Simulation summary

Within LAK, Sn4PbSi3 (space group Pmm2) is found to have a calculated VBM–CBM gap of 0.00 eV.

Within DFT (LDA), CaSn2CdO4 (space group Pm) (at 1.5 GPa) is found to have a calculated VBM–CBM gap of 0.76 eV.

Within DFT (LDA), PbSiCTe (space group R3m) (remark: doubtful: the gap is so narrow that the bands may be crossed or inverted) is found to have a calculated VBM–CBM gap of 0.03 eV.

ordered AlSe0.75S0.25 (space group P3m1) (+3% biaxial strain in the (0001) plane) was studied in DFT-r2SCAN, where its calculated VBM–CBM gap equals 1.36 eV.

Y2ScAsN4 (space group Pmm2) (at 4 GPa) was studied in DFT-PBEsol, where its calculated VBM–CBM gap equals 0.00 eV.

BaTiTe2H2 (space group Pmm2) was studied in DFT-PBE, where its calculated VBM–CBM gap equals 0.28 eV.

Ta2Nb2CN3 (space group P4/mmm) (at 4 GPa) was studied in revTPSS, where its calculated VBM–CBM gap equals 0.00 eV.

Within LDA+SOC, Cu2PF (space group P-4m2) is found to have a calculated VBM–CBM gap of 0.00 eV.

Li2InBi (space group Fm-3m) (at 2 GPa) was studied in DFT-r2SCAN, where its calculated VBM–CBM gap equals 0.00 eV.

Within DFT-PBEsol, PtAg2Cu3 (space group Cm) (+3% shear strain between [001] and [010]) is found to have a calculated VBM–CBM gap of 0.00 eV.

ordered TiSe1.5Te0.5 (space group P3m1) was studied in r2SCAN+rVV10, where its calculated VBM–CBM gap equals 0.00 eV.

As measured, CsI (Pm-3m) has a band gap of 6.2 eV. B2 CsI was studied in GW (G0W0 from PBE), where its calculated VBM–CBM gap equals 5.57 eV.

When Hf0.5Ti0.5O2 (orthorhombic, Pbcn) is measured, the optical gap is 3.42 eV (nanostructure, nanocrystalline sputtered film, allowed indirect transition, optical transmission). ordered Hf0.5Ti0.5O2 (space group P-4m2) (at 3 GPa) was studied in DFT (LDA), where its calculated VBM–CBM gap equals 2.34 eV.

Sr6GaP5 (space group P6_3/mcm) was studied in optB88-vdW, where its calculated VBM–CBM gap equals 1.15 eV.

Mg10TlGa (space group C2) was studied in DFT-PBE, where its calculated VBM–CBM gap equals 0.00 eV.

Within DFT-HSE06, Pb2ZrSnO6 (space group P4/mmm) is found to have a calculated VBM–CBM gap of 3.52 eV.

Re3Fe3Ni2 (space group Amm2) was studied in DFT-PBE, where its calculated VBM–CBM gap equals 0.00 eV.

Within PBE0@PBE, HgZn3S4 (space group Pm) (at 4.5 GPa) is found to have a calculated VBM–CBM gap of 3.15 eV.

When CsSnIBr2 (phase not stated) is measured, the optical gap is 1.65 eV (Tauc plot). Within DFT (LDA), CsSnIBr2 perovskite (space group P4/mmm) is found to have a calculated VBM–CBM gap of 0.30 eV.

Within LDA (VWN), RbKSn2O3 (space group R-3m) (+1% biaxial strain in the (0001) plane) is found to have a calculated VBM–CBM gap of 0.97 eV.

When unstrained K2CdSe2O6 (R-3m) is measured, the band gap is 4.77 eV (powder, UV-vis diffuse reflectance). K2CdSe2O6 (space group R-3m) (+0.5% biaxial strain in the (0001) plane) was studied in mBJ, where its calculated VBM–CBM gap equals 5.36 eV.

Within HSEsol, Pb3ZrTi2O9 (space group Cmmm) (at 8 GPa) is found to have a calculated VBM–CBM gap of 3.19 eV.

SrPbZr2O6 (space group Pmm2) was studied in HSE06@PBE, where its calculated VBM–CBM gap equals 4.83 eV.

Bi2TiAlO6 (space group R3) was studied in DFT-PBEsol, where its calculated VBM–CBM gap equals 0.00 eV.